1. AlAsSiSe (space group P3m1), +2% uniaxial strain parallel to [11-20]: HSE06+D3 strain averaged over the two transverse directions -0.577 %
2. Cu3SbS4 (space group P-43m): optB88-vdW cell volume per atom 21 Å³ per atom [observed: Cu3SbS4 (I-42m): volume 19.49 Å³/atom (diffraction)]
3. Sb4Se4BrCl3 (space group Cm): r²SCAN+D3(BJ) density 4.786 g/cm3, average nearest-neighbor distance 2.806 angstrom, lattice parameter a 25.83 angstrom, b lattice parameter 3.991 angstrom, c-axis lattice parameter 6.909 angstrom, lattice angle β of the conventional cell 105.5 degrees
4. Ga2Al3P5 (space group R3m), at 1 GPa: PBEsol cell volume per atom 20 Å³ per atom
5. NiNbP2 (space group P6_3/mmc), using the NiMoP2 cell parameters: r²SCAN intrinsic resistivity at 300 K 14 micro-ohm cm
6. Cs2H2FCl3 (space group Fmm2), -1.2% uniaxial strain parallel to [100]: r²SCAN distance from Cs to its farthest first-shell neighbor 3.536 angstrom, strain averaged over the two transverse directions 0.323 %
7. Ni6Zn2N (space group Fm-3m): PET-OMat-S (machine-learned potential) longitudinal sound speed in the polycrystalline material 5.661 km s⁻¹, isotropic aggregate VS 2.917 km s⁻¹, θD^el 439.9 K
8. NiAs-type MgSe (space group P63/mmc): r²SCAN average high-frequency dielectric constant 5.818, orientationally averaged refractive index in the long-wavelength limit 2.412, optical birefringence (extraordinary minus ordinary) -0.003 [observed: MgSe (phase not stated): refractive index 2.44 (at 589 nm); MgSe (rock salt, Fm-3m): electronic permittivity 5.9]
9. SrAu4Ag (space group F-43m): PET-MAD-S 1.6 (machine-learned potential) G_Hill 23.77 GPa, polycrystalline Young's modulus (Hill) 65.83 GPa, elastic stiffness c11 117.2 GPa, elastic stiffness c12 84.02 GPa, elastic stiffness c44 30.24 GPa, Poisson's ratio from the Hill-averaged bulk and shear moduli 0.385
10. BaAu2O4 (space group I41/a), -1.2% uniaxial strain along [001]: r²SCAN cell volume per atom 15 Å³ per atom [observed: unstrained BaAu2O4 (I41/a): volume 15.14 Å³/atom (diffraction)]
11. SrAu4Sb (space group F-43m): HSE06 theoretical energy gap 0.0 eV
12. MoCu2Al (space group P4mm): r²SCAN basal-plane ρλ 10.38 10⁻¹⁶ Ω m², c-axis resistivity scaling figure of merit (ρ0λ) 15.96 10⁻¹⁶ Ω m²
13. CaMg2La (space group Fm-3m): PBEsol cell volume per atom 30 Å³ per atom
14. TiAl3-type Pd3In (space group I4/mmm): optB88-vdW cell volume per atom 17 Å³ per atom
15. CoSn2 (space group I4/mcm), -3% uniaxial strain along [110]: PBEsol lowest Γ-point phonon frequency excluding acoustic modes (imaginary reported as negative) 103.3 cm⁻¹
16. MgSn2HgSe4 (space group P2/m): PET-OMAD-S (machine-learned potential) G_Hill 20.74 GPa, polycrystalline Young's modulus (Hill) 55.56 GPa, Poisson's ratio from the Hill-averaged bulk and shear moduli 0.339, longitudinal sound speed in the polycrystalline material 3.551 km s⁻¹, isotropic aggregate VS 1.752 km s⁻¹, θD^el 203.3 K
17. Zn3MoO6 (space group R3): PBEsol theoretical energy gap 1.8 eV
18. ScCu2Sn3 (space group P6/mmm): LDA (remark: without LO-TO splitting) highest optical phonon frequency at Γ 233 cm⁻¹
19. CaAg2O4 (space group I4_1/a): BEEF-vdW cell volume per atom 13 Å³ per atom
20. BaCu4Sb2 (space group Cmmm): MS-PBEl heat of formation -0.3 eV/atom
21. CuPt (space group P4/mmm): AM05 cell volume per atom 13 Å³ per atom
22. K2Al2Se3Te (space group C2): rMGGAC electron effective mass m* 0.32 m0
23. titanium(IV) sulfide (space group P2_1/c): PBEsol heat of formation -1.3 eV/atom [observed: TiS2 (P-3m1): formation enthalpy -407 kJ/mol (powder, thermochemical tables of Kubaschewski et al.)]
24. TiSSe (space group P-3m1): RPA@r²SCAN heat of formation -1.3 eV/atom
25. Ca3MgO4 (space group Cmmm), -0.8% uniaxial strain parallel to [001]: MACE-MPA-0+D3(BJ) (machine-learned potential) strain energy 0.492 meV/atom, longitudinal stress in uniaxial tension (+) or compression (−) -1.572 GPa
26. Hf3ZrMo2N6 (space group P-6m2): MACE-MPA-0 (machine-learned potential) cell volume per atom 11 Å³ per atom
27. AuGaSSe (space group R3m), using the InGaSSe cell parameters: rVV10 theoretical energy gap 0.0 eV
28. K2AuAs (space group Cmcm): PBEsol electron effective mass m* 0.27 m0
29. ScLi2Sb (space group P4/mmm): PET-OMAD-S (machine-learned potential) cell volume per atom 20 Å³ per atom
30. AlGa3Se4Te2 (space group Cm): PET-MAD-S 1.6+D3(BJ) (machine-learned potential) cell volume per atom 27 Å³ per atom
31. platinum ditelluride (space group Pnnm): r²SCAN cell volume per atom 26 Å³ per atom [observed: PtTe2 (P-3m1): volume 24.43 Å³/atom (diffraction)]
32. copper(I) aluminate (space group I-42d): PBEsol cell volume per atom 11 Å³ per atom [observed: CuAlO2 (R-3m): volume 10.04 Å³/atom (diffraction)]